r2SCAN gives SrReO4 (space group I41/a) a mean atomic volume of 14.8 Å³ per atom. r2SCAN+rVV10 gives triclinic Na4P4O12·4H2O a mean atomic volume of 11.1 Å³ per atom. Measurements on Na4P4O12·4H2O (P-1) find a volume of 11.60 Å³/atom (diffraction). r2SCAN predicts that Y2Cl3 (space group C2/m) has a mean atomic volume of 26.3 Å³ per atom. r2SCAN gives Li6Sn2O7 (space group P-1) a mean atomic volume of 10.2 Å³ per atom. r2SCAN gives Na2(BH4)Br (space group R3m) a mean atomic volume of 13.3 Å³ per atom. r2SCAN+rVV10 predicts that SnGeSe2 (space group Pmc21) has a mean atomic volume of 25.3 Å³ per atom. r2SCAN predicts that Zn2AlO2N (space group Cmc21) has a mean atomic volume of 11.3 Å³ per atom. r2SCAN+rVV10 predicts that LuRhGe2 (space group Cmcm) (nonmagnetic calculation) has a mean atomic volume of 18.3 Å³ per atom. r2SCAN predicts that TmFe4B (space group P6/mmm) has a mean atomic volume of 12.8 Å³ per atom. r2SCAN predicts that La2PtZn (space group P21/m) has a mean atomic volume of 26.4 Å³ per atom. r2SCAN+U gives Mg4Mo2O9 (space group C2/c) a mean atomic volume of 10.6 Å³ per atom. r2SCAN predicts that KC3O5N4H (space group P21/c) has a mean atomic volume of 12.2 Å³ per atom. r2SCAN gives VMo3 (space group Fm-3m) a mean atomic volume of 15.0 Å³ per atom. r2SCAN gives Ca3Au2Ge3 (space group Cmcm) a mean atomic volume of 22.1 Å³ per atom. r2SCAN gives Sr3Ni7N4 (space group Immm) a mean atomic volume of 15.8 Å³ per atom. r2SCAN gives Zr3Ir (space group I-42m) a mean atomic volume of 20.8 Å³ per atom. Experimentally, it has a volume of 20.59 Å³/atom (diffraction).